DFT results

Compound & Symmetry & Case & experiment & Theory & Remark & Result \\
\hline
BaPd2Au & R-3m & (10-10) surface, 8.0 Å film & - & LDA & - & electronic density of states near the Fermi level (within about 0.2 eV) 0.488 states/eV per atom \\
W$_2$RuIr$_4$Cu & No. 156 & (11-20) slab, 6.8 Å thick layer & - & PBEsol & - & electronic density of states near the Fermi level (within about 0.2 eV) 1.056 states/eV per atom \\
Rb$_9$BaCu$_2$Sb$_4$ & No. 8 & near configuration & - & PBEsol & - & a 19.94 Å; b-axis lattice constant 12.20 Å; cell parameter along the c axis 12.07 Å; minimum Ba–Ba separation 3.593 Å \\
Zr$_2$InS$_4$ & No. 10 & neutral S vacancy (site 1 of 2), calculated in a cell of 28 atoms & - & vdW-DF-cx & - & electronic density of states near the Fermi level (within about 0.4 eV) 0.403 states/eV per atom \\
Zr$_3$O$_2$ & - & film with its surfaces parallel to the (10-11) planes, approx. thickness 12 Å, Hf instead of the outermost Zr & - & OFR2 & - & electronic density of states near the Fermi level (within about 0.2 eV) 0.537 states/eV per atom \\
Ga$_3$AlN$_3$P & No. 156 & neutral N vacancy (site 2 of 6), 48-atom cell, chemical potentials of the pure elements & - & PBEsol & - & defect formation enthalpy ΔH$_f$ 5.3 eV \\
CrIr$_3$ & No. 194 & neutral Ir vacancy, calculated in a cell of 24 atoms & - & rVV10 & - & electronic density of states near the Fermi level (within about 0.4 eV) 0.874 states/eV per atom; spin polarisation in the vicinity of the Fermi level 23.75 %; net spin magnetic moment per cell 3.8 Bohr magnetons; largest single-site spin moment (m$_{max}$) 1.112 Bohr magnetons \\
Y3Pd2Ga3Ge & P-62m & (10-10) surface, 6.4 Å film & - & r2SCAN & - & ⟨d$_{NN}$⟩ 2.734 Å; z$_{max}$ − z$_{min}$ of the slab's atomic positions 4.902 Å; minimum nearest-neighbour distance 2.627 Å \\
delta-Al$_3$Ni$_2$ & - & Zr substituting for Al (6-fold site), on 1 of 18 sublattice sites & - & SevenNet-l3i5 (machine-learned potential) & - & substitution energy E$_{sub}$ 1.3 eV \\
NiCuAl2 & Fm-3m & Zn substituting for Cu, 1 in 8 & - & SG4 & - & substitution energy E$_{sub}$ 0.9 eV \\
TaRh2 & Cmcm & - & - & r2SCAN & - & a 3.802 Å; b-axis lattice constant 12.03 Å; cell parameter along the c axis 3.932 Å; volumetric mass density 14.28 g/cm^3; ⟨d$_{NN}$⟩ 2.669 Å; minimum nearest-neighbour distance 2.632 Å \\
ordered Hg$_{0.2}$Zn$_{0.8}$Te & No. 44 & (1 0 0) slab, 8.7 Å thick layer & - & r2SCAN & - & ionisation energy 5.4 eV \\
TiIr$_5$ & No. 65 & (0 1 0) slab, 11.6 Å thick layer & - & HISS & doubtful: it includes the strain energy of another functional's geometry & E$_{surf}$ 3.2 J m-2 \\
NbMo3S7Se & Pm & - & - & r²SCAN+D3(BJ) & - & a 5.600 Å; b-axis lattice constant 3.232 Å; cell parameter along the c axis 12.28 Å \\
Nb2Co7 & C2/m & - & - & PET-OMat-S (machine-learned potential) & doubtful & formation enthalpy -0.1 eV per atom \\
alpha-CdP$_2$ & - & Sc substituting for Cd, on 1 of 16 sublattice sites & - & HSE06 & doubtful: it includes the strain energy of another functional's geometry & substitution energy E$_{sub}$ -0.6 eV \\
BaAu$_2$ & No. 141 & (1 1 0) slab, 4.7 Å thick layer & - & r2SCAN & - & ⟨d$_{NN}$⟩ 2.938 Å; z$_{max}$ − z$_{min}$ of the slab's atomic positions 2.987 Å; minimum nearest-neighbour distance 2.759 Å \\
Co6HfGe4 & P-6m2 & - & - & rMS-RPBEl & - & electronic density of states near the Fermi level (within about 0.4 eV) 0.698 states/eV per atom \\
Sc3S4 & P-1 & Se substituting for S (4-fold site), 1 in 16 & - & r²SCAN+D3(BJ)-ATM & - & electronic density of states near the Fermi level (within about 0.4 eV) 0.296 states/eV per atom \\
V$_5$Ge & No. 65 & (1 0 0) slab, 4.1 Å thick layer & - & r²SCAN+D3(BJ)-ATM+SOC & - & workfunction 4.6 eV \\
GdPdTl & No. 189 & - & volume 22.09 Å³/atom (diffraction) & PBEsol & - & atomic volume 22 Å³ per atom \\
Ca4In2O & I41/amd & - & - & PBEsol & - & formation enthalpy -1.2 eV per atom \\
Cu$_6$SnO$_8$ & No. 225 & - & - & HSE06 & - & electronic density of states near the Fermi level (within about 0.4 eV) 0.303 states/eV per atom \\
CoAl$_4$ & No. 139 & Ga substituting for Al (12-fold site), on 1 of 36 sublattice sites & - & r2SCAN & - & electronic density of states near the Fermi level (within about 0.4 eV) 0.404 states/eV per atom \\
ThCrS$_3$ & No. 62 & (0 0 1) slab, 8.8 Å thick layer & - & HISS & not the ground state & net spin moment 0.8 μB per atom \\
CaCrP2O7 & P-1 & neutral O vacancy (site 2 of 7), 44-atom cell & - & PBEsol & not the ground state & net spin magnetic moment per cell 16 Bohr magnetons; largest single-site spin moment (m$_{max}$) 3.196 Bohr magnetons \\
ZrW$_2$O$_8$ & No. 31 & - & ZrW2O8 (P213): band gap 4.0 eV & BLYP & - & calculated maximum bandgap in the neighbourhood of the Fermi energy 3.379 eV; calculated energy of the lowest unoccupied state relative to the highest occupied state 3.379 eV \\
LuVO4 & C2/c & Sn substituting for Lu, 1 in 4 & - & rSCAN & doubtful: it includes the strain energy of another functional's geometry & substitution energy E$_{sub}$ 7.1 eV \\
alpha-Ti & No. 194 & Cr substitutional, on 1 of 36 sublattice sites & - & PBEsol & - & a 2.894 Å; cell parameter along the c axis 4.577 Å; mean distance between the dopant and its 12 nearest neighbours 2.833 Å; lattice volume change on a per-atom basis -0.711 % \\
Mg$_2$BiO$_4$ & No. 141 & neutral Bi vacancy, 28-atom cell, chemical potentials of the pure elements & - & r²SCAN+SOC & doubtful: it includes the strain energy of another functional's geometry & defect formation enthalpy ΔH$_f$ 6.9 eV \\
MnTiF6 & R-3 & neutral Ti interstitial, 32-atom cell & - & PBEsol & - & net spin magnetic moment per cell 22 Bohr magnetons; largest single-site spin moment (m$_{max}$) 4.312 Bohr magnetons \\
TaFePd$_{14}$ & No. 123 & Pt substituting for Pd (site 4 of 5), on 1 of 28 sublattice sites & - & PBEsol & - & electronic density of states near the Fermi level (within about 0.4 eV) 1.027 states/eV per atom; spin polarisation in the vicinity of the Fermi level -9.88 %; net spin magnetic moment per cell 8.616 Bohr magnetons; largest single-site spin moment (m$_{max}$) 3.304 Bohr magnetons \\